α2-trititanium aluminide, +1% strain applied along the [0001] axis by DFT (PBEsol) => cell volume per atom 16 Å³/atom [measured: unstrained Ti3Al (P63/mmc): volume 16.72 Å³/atom (300 K, diffraction)]
ordered W0.875Mo0.125 (space group #115), -1.6% strain applied along the [001] axis by DFT (PBE) => average transverse strain 0.335 %